Computed values

We ran linear response in PBEsol on Cu3Au-type TiIr₃ and found that its λ_e-ph is 0.40.
We ran linear response in PBEsol on In3 La1 [Pm3̄m, cubic] and found that its λ_e-ph is 0.48. As measured, it has an electron–phonon coupling constant of 0.44 (by McMillan's formula, from Tc and heat capacity).